NaInClI (R3m, No. 160), pressurized to 2 GPa
functional: PBE
remark: without LO-TO splitting
highest zone-center phonon: 156 cm-1

lanthanum lead tantalum oxide (LaPb₂TaO₆) (C2/m, No. 12), +1.5% biaxial strain parallel to (001)
functional: PBE
electron effective mass: 0.35 m_e

dysprosium lanthanum cobalt silicide (Dy₂LaCo₁₃Si₂) (P6/mmm, No. 191)
functional: PBE
lattice constant a: 5.093 Å
lattice constant c: 11.26 Å

cadmium mercury zinc selenide (Cd₃HgZn₂Se₆) (Cm, No. 8)
functional: HSE06@PBE
computed band gap: 1.17 eV

tungsten titanium niobium oxide (WTiNb₂O₈) (Pm, No. 6), uniaxial strain ε = -1% along [001]
functional: PBEsol
volume: 11.2 Å³/atom

LiLaZn4Ge4 (P4mm)
functional: PBEsol
formation energy: -0.29 eV/atom

pre-perovskite lead titanium oxide (I4/m, No. 87), +3.6% biaxial strain parallel to (001)
functional: PBEsol
energy relative to the unstrained cell: 8.811 meV/atom
mean in-plane stress, positive in tension: 2.626 GPa

hafnium vanadium titanium oxide (HfVTiO₆) (P3m1, No. 156), pressurized to 15 GPa
functional: PBEsol+U
magnetic moment: 0.11 μB/atom

rhombohedral molybdenum(IV) sulfide
functional: MACE-MPA-0+D3(BJ) (machine-learned potential)
remark: without LO-TO splitting
highest zone-center phonon: 488 cm-1
measured: MoS2 (P63/mmc): highest zone-centre phonon = 470 cm⁻¹ (300 K, infrared reflectivity)

intermetallic CuAuAg₆In₄ (Cm, No. 8)
functional: PET-OMat-S (machine-learned potential)
volume: 19.0 Å³/atom

titanium chromium cobalt antimonide (TiCrCo₂Sb₂) (R3m, No. 160), uniaxial strain ε = +1% along [112̄0]
functional: PBEsol
density of states within about 0.2 eV of the Fermi level: 0.561 states/eV per atom
spin polarisation near the Fermi level: 99.94 %
largest spin moment on one atom: 2.442 μB
energy relative to the unstrained cell: 0.848 meV/atom
uniaxial stress, positive in tension: 1.732 GPa

simple cubic elemental tin
functional: LDA
highest zone-centre vibration of the computed cell: 121.3 cm⁻¹